Formula	Space group	Functional	Remark	Result	experimental value
LaEuO2Se	I4mm	r²SCAN	-	max. atomic moment 6.08 Bohr magnetons; magnetisation μ_0M 0.70 T; magnitude of the spin polarisation P at the Fermi energy 97 %; magnetic energy difference ΔE = E_other − E_FM (lowest-energy other order) 4 meV per magnetic atom	-
BaCo2O4	I-4	r2SCAN+U	-	max. atomic moment 2.82 Bohr magnetons; magnetisation μ_0M 0.21 T; magnitude of the spin polarisation P at the Fermi energy 100 %; magnetic energy difference ΔE = E_other − E_FM (lowest-energy other order) -49 meV per magnetic atom	-
K2FeAuBr6	P-1	r2SCAN+rVV10	-	max. atomic moment 3.83 Bohr magnetons; magnetisation μ_0M 0.00 T; magnetic energy difference ΔE = E_other − E_FM (lowest-energy other order) -69 meV per magnetic atom	-
Zn2CoSe3·8H2O	P21	r2SCAN+rVV10	the magnetic order is undecided	max. atomic moment 2.35 Bohr magnetons; magnetisation μ_0M 0.00 T; magnetic energy difference ΔE = E_other − E_FM (lowest-energy other order) -85 meV per magnetic atom	-
Cr2CsAs2	I4/mmm	r²SCAN	the magnetic order is undecided	max. atomic moment 3.36 Bohr magnetons; magnetisation μ_0M 0.59 T; magnitude of the spin polarisation P at the Fermi energy 100 %; magnetic energy difference ΔE = E_other − E_FM (lowest-energy other order) 0.0 meV per magnetic atom	-
Li4EuSb2	R-3m	r2SCAN+rVV10	the magnetic order is undecided	max. atomic moment 6.92 Bohr magnetons; magnetisation μ_0M 0.52 T; magnitude of the spin polarisation P at the Fermi energy 100 %; magnetic energy difference ΔE = E_other − E_FM (lowest-energy other order) 2 meV per magnetic atom	-
β-MnO2	P42/mnm	r2SCANh	-	max. atomic moment 2.47 Bohr magnetons; magnetisation μ_0M 0.00 T; magnetic energy difference ΔE = E_other − E_FM (lowest-energy other order) -39 meV per magnetic atom	ordered moment 2.34 μB (rutile, for Mn, neutron scattering)
RuFe2Ti3Ge3	Amm2	r²SCAN	-	max. atomic moment 2.23 Bohr magnetons; magnetisation μ_0M 0.00 T; magnitude of the spin polarisation P at the Fermi energy 0.0 %; magnetic energy difference ΔE = E_other − E_FM (lowest-energy other order) -56.1 meV per magnetic atom	-
EuK2IO6	Fm-3m	r²SCAN	the magnetic order is undecided	max. atomic moment 5.93 Bohr magnetons; magnetisation μ_0M 0.48 T; magnetic energy difference ΔE = E_other − E_FM (lowest-energy other order) 1 meV per magnetic atom	-
Ba3Ni3ReO12	Cm	r2SCAN+U	-	max. atomic moment 1.07 Bohr magnetons; magnetisation μ_0M 0.00 T	-
Mn4Rh5As	P4/m	r²SCAN	-	max. atomic moment 3.91 Bohr magnetons; magnetisation μ_0M 1.53 T; magnitude of the spin polarisation P at the Fermi energy 52 %; magnetic energy difference ΔE = E_other − E_FM (lowest-energy other order) 28.4 meV per magnetic atom	-
Ga3Fe8CoO16	P1	r2SCAN+U	-	max. atomic moment 3.98 Bohr magnetons; magnetisation μ_0M 0.00 T; magnetic energy difference ΔE = E_other − E_FM (lowest-energy other order) -37 meV per magnetic atom	-
Sr2MnTeO6	P21/c	r2SCAN+U	-	max. atomic moment 4.19 Bohr magnetons; magnetisation μ_0M 0.00 T; magnetic energy difference ΔE = E_other − E_FM (lowest-energy other order) -28 meV per magnetic atom	-
Fe11Y2Si6	R-3m	r²SCAN	-	max. atomic moment 2.84 Bohr magnetons; magnetisation μ_0M 0.00 T; magnitude of the spin polarisation P at the Fermi energy 0.0 %; magnetic energy difference ΔE = E_other − E_FM (lowest-energy other order) -29.8 meV per magnetic atom	-
hexagonal FeInO3	P63/mmc	r2SCAN+rVV10	-	max. atomic moment 3.67 Bohr magnetons; magnetisation μ_0M 0.00 T; magnetic energy difference ΔE = E_other − E_FM (lowest-energy other order) -279 meV per magnetic atom	-
EuTlI3	Cmcm	PBE	-	max. atomic moment 6.91 Bohr magnetons; magnetisation μ_0M 0.37 T; magnetic energy difference ΔE = E_other − E_FM (lowest-energy other order) 0.0 meV per magnetic atom	-
skutterudite Fe4CeAs12	-	r²SCAN	-	max. atomic moment 0.68 Bohr magnetons; magnetisation μ_0M 0.00 T; magnitude of the spin polarisation P at the Fermi energy 100 %	-
RuFeP	Pnma	r²SCAN	-	max. atomic moment 2.99 Bohr magnetons; magnetisation μ_0M 0.90 T; magnitude of the spin polarisation P at the Fermi energy 39 %; magnetic energy difference ΔE = E_other − E_FM (lowest-energy other order) 59.9 meV per magnetic atom	-
RhFeSbO6	P42nm	r2SCAN+U	-	max. atomic moment 4.00 Bohr magnetons; magnetisation μ_0M 0.00 T; magnetic energy difference ΔE = E_other − E_FM (lowest-energy other order) -14 meV per magnetic atom	-
strontium manganite	C2/m	r²SCAN	-	max. atomic moment 2.44 Bohr magnetons; magnetisation μ_0M 0.00 T; magnetic energy difference ΔE = E_other − E_FM (lowest-energy other order) -87 meV per magnetic atom	SrMnO3 (cubic, Pm-3m): ordered moment 2.6 μB (for Mn, 77 K)
NiBO3	R-3	r2SCAN+U	-	max. atomic moment 1.62 Bohr magnetons; magnetisation μ_0M 0.28 T; magnetic energy difference ΔE = E_other − E_FM (lowest-energy other order) 17 meV per magnetic atom	-
MnIr3	Pm-3m	r²SCAN	-	max. atomic moment 3.41 Bohr magnetons; magnetisation μ_0M 0.00 T; magnitude of the spin polarisation P at the Fermi energy 0.0 %; magnetic energy difference ΔE = E_other − E_FM (lowest-energy other order) -40 meV per magnetic atom	-
U3HfSb5	P63/mcm	r²SCAN	-	max. atomic moment 2.57 Bohr magnetons; magnetisation μ_0M 0.40 T; magnitude of the spin polarisation P at the Fermi energy 57 %; magnetic energy difference ΔE = E_other − E_FM (lowest-energy other order) 7 meV per magnetic atom	-
MnTiO4	Pmmm	r2SCAN+U	-	max. atomic moment 2.62 Bohr magnetons; magnetisation μ_0M 0.00 T; magnetic energy difference ΔE = E_other − E_FM (lowest-energy other order) -8.9 meV per magnetic atom	-
VCaN2	P21/m	r²SCAN	-	max. atomic moment 0.47 Bohr magnetons; magnetisation μ_0M 0.00 T; magnetic energy difference ΔE = E_other − E_FM (lowest-energy other order) -39 meV per magnetic atom	-
TlMoCl6	R-3m	r2SCAN+U+rVV10	the magnetic order is undecided	max. atomic moment 0.79 Bohr magnetons; magnetisation μ_0M 0.06 T; magnetic energy difference ΔE = E_other − E_FM (lowest-energy other order) 1 meV per magnetic atom	-
TaEu2K3O6	C2/m	r²SCAN	-	max. atomic moment 6.66 Bohr magnetons; magnetisation μ_0M 0.84 T; magnetic energy difference ΔE = E_other − E_FM (lowest-energy other order) 1 meV per magnetic atom	-
gadolinium borate	Pnma	r²SCAN	-	max. atomic moment 6.88 Bohr magnetons; magnetisation μ_0M 0.00 T; magnetic energy difference ΔE = E_other − E_FM (lowest-energy other order) 0.0 meV per magnetic atom	GdBO3 (C2/c): saturation moment per atom 1.32 μB (powder, 2 K, magnetisation saturated in 9 T)
cobalt disulfide	Pa-3	PBE	-	max. atomic moment 0.90 Bohr magnetons; magnetisation μ_0M 0.28 T; magnitude of the spin polarisation P at the Fermi energy 97 %; magnetic energy difference ΔE = E_other − E_FM (lowest-energy other order) 31 meV per magnetic atom	ordered moment 0.9 μB (pyrite type, for Co, neutron diffraction and NMR), saturation moment per atom 0.3167 μB (cubic pyrite, single crystal, 2 K, SQUID magnetometry)
CoIrO4	P-421m	PBE	-	max. atomic moment 0.09 Bohr magnetons; magnetisation μ_0M 0.03 T; magnitude of the spin polarisation P at the Fermi energy 1 %; magnetic energy difference ΔE = E_other − E_FM (lowest-energy other order) 0.0 meV per magnetic atom	-
EuPdGa2	Cmcm	r²SCAN	-	max. atomic moment 6.77 Bohr magnetons; magnetisation μ_0M 1.02 T; magnitude of the spin polarisation P at the Fermi energy 42 %; magnetic energy difference ΔE = E_other − E_FM (lowest-energy other order) 9 meV per magnetic atom	-
NaReF6	Fm-3m	r²SCAN	-	max. atomic moment 0.91 Bohr magnetons; magnetisation μ_0M 0.00 T; magnetic energy difference ΔE = E_other − E_FM (lowest-energy other order) -1 meV per magnetic atom	-